trigonal W3CrC2N2 [P3m1, No. 156]
functional: DFT-PBEsol
mean atomic volume: 9.6 Å^3/atom

NbO2 [C2/m]
functional: DFT-PBEsol
mean atomic volume: 13.3 Å^3/atom
experiment: NbO2 (I41/a): volume = 11.72 Å³/atom (diffraction)

triclinic ZnAs2F12 [P-1, No. 2]
functional: r²SCAN+D3(BJ)
mean atomic volume: 11.8 Å^3/atom

TiAl3-type Pd3In [I4/mmm]
functional: vdW-DF
mean atomic volume: 17.5 Å^3/atom

tetragonal AgNiRhW [P4mm, No. 99]
functional: PET-OMat-S (machine-learned potential)
mean atomic volume: 14.5 Å^3/atom

tetragonal MgK2Cl2I2 [I4/mmm, No. 139], pressurized to 1.5 GPa
functional: DFT-PBEsol
mean atomic volume: 29.2 Å^3/atom

rhombohedral Zn4Cd2MgTe7 [R3m, No. 160]
functional: PET-OMat-S+D3(BJ) (machine-learned potential)
mean atomic volume: 30.7 Å^3/atom

Lu3O [P63/mcm]
functional: TM
mean atomic volume: 21.3 Å^3/atom

high-pressure clinoenstatite (MgSiO3)
functional: DFT-r2SCAN
mean atomic volume: 10.0 Å^3/atom
experiment: MgSiO3 (Pbca): volume = 10.39 Å³/atom (diffraction)

monoclinic ZnAg3YLa [Cm, No. 8], -2% (100) biaxial strain
functional: DFT-PBEsol
mean atomic volume: 21.2 Å^3/atom

trigonal Pt3Zr2S5Se5 [P3m1, No. 156]
functional: rev-vdW-DF2
mean atomic volume: 21.5 Å^3/atom

stannite Cu2ZnSiTe4 [I-42m]
functional: DFT-r2SCAN
mean atomic volume: 26.6 Å^3/atom

rhombohedral BiAlZn2O6 [R3, No. 146]
functional: AM05
mean atomic volume: 10.8 Å^3/atom

hexagonal Ti6Ge2Pt [P-62m, No. 189]
functional: DFT-PBEsol
mean atomic volume: 16.0 Å^3/atom

K2Ti2O5 [C2/m]
functional: MACE-MPA-0 (machine-learned potential)
mean atomic volume: 16.3 Å^3/atom

cubic AlY3N [Pm-3m, No. 221]
functional: DFT-r2SCAN
mean atomic volume: 21.7 Å^3/atom